First-principles data

In2AlSb3 in Imm2 / MACE-MPA-0 (machine-learned potential) (remark: without LO-TO splitting) / maximum zone-center phonon frequency (no LO-TO splitting) 291 cm-1
Ti<sub>2</sub>CaSrO<sub>6</sub> in I-42m / rigid-ion Morse (force field) (remark: without LO-TO splitting) / maximum zone-center phonon frequency (no LO-TO splitting) 881 cm-1
RuNbO<sub>4</sub> in Cmmm / PET-OMat-S (machine-learned potential) (remark: without LO-TO splitting) / maximum zone-center phonon frequency (no LO-TO splitting) 642 cm-1
Zn<sub>2</sub>SeTe in R3m / r2SCAN meta-GGA (remark: without LO-TO splitting) / maximum zone-center phonon frequency (no LO-TO splitting) 210 cm-1
Mo<sub>3</sub>WS<sub>6</sub>Se<sub>2</sub> in Pmm2 / GFN1-xTB (tight binding) (remark: doubtful: it relaxed to a cell whose proportions differ from the given one's by over 8%; without LO-TO splitting) / maximum zone-center phonon frequency (no LO-TO splitting) 423 cm-1
TiW in Cmmm, -2% biaxial strain in the (001) plane / EAM (force field) (remark: without LO-TO splitting) / maximum zone-center phonon frequency (no LO-TO splitting) 287 cm-1
LaZnPO in P4/nmm, +0.5% biaxial strain in the (100) plane / PET-OMAD-S (machine-learned potential) (remark: without LO-TO splitting) / maximum zone-center phonon frequency (no LO-TO splitting) 401 cm-1
KI in P63/mmc, at 3 GPa / GGA-PBE (remark: without LO-TO splitting) / maximum zone-center phonon frequency (no LO-TO splitting) 165 cm-1 [experiment: KI (Fm-3m): highest zone-centre phonon 101 cm⁻¹ (film, far-infrared transmission)]
wurtzite GaSb in P63mc / GGA-PBE (remark: without LO-TO splitting) / maximum zone-center phonon frequency (no LO-TO splitting) 214 cm-1 [experiment: GaSb (F-43m): highest zone-centre phonon 226 cm⁻¹ (by Raman scattering, on a bulk sample)]
RhCoAl2 in P4/mmm / GGA-PBE (remark: without LO-TO splitting) / maximum zone-center phonon frequency (no LO-TO splitting) 365 cm-1
wurtzite GaAs in P63mc, on the lattice of AlAs / PET-MAD-S 1.6 (machine-learned potential) (remark: without LO-TO splitting) / maximum zone-center phonon frequency (no LO-TO splitting) 258 cm-1 [experiment: GaAs (P63mc): highest zone-centre phonon 267 cm⁻¹ (nanostructure, Raman scattering at room temperature)]
AlN in F-43m / GGA-PBE (remark: without LO-TO splitting) / maximum zone-center phonon frequency (no LO-TO splitting) 635 cm-1 [experiment: AlN (F-43m): highest zone-centre phonon 646 cm⁻¹ (film, infrared spectroscopic ellipsometry)]
In<sub>6</sub>P<sub>5</sub>As in C222 / r2SCAN meta-GGA (remark: without LO-TO splitting) / maximum zone-center phonon frequency (no LO-TO splitting) 332 cm-1
marcasite-type FeP<sub>2</sub> in Pnnm, under biaxial strain of +3% in the (001) plane / MACE-MPA-0 (machine-learned potential) (remark: without LO-TO splitting) / maximum zone-center phonon frequency (no LO-TO splitting) 379 cm-1
VHf<sub>3</sub>O<sub>8</sub> in P-4m2 / CHGNet 0.3.0 (machine-learned potential) (remark: without LO-TO splitting) / maximum zone-center phonon frequency (no LO-TO splitting) 673 cm-1
InGaPAs in R3m / PET-MAD-S 1.6 (machine-learned potential) (remark: without LO-TO splitting) / maximum zone-center phonon frequency (no LO-TO splitting) 320 cm-1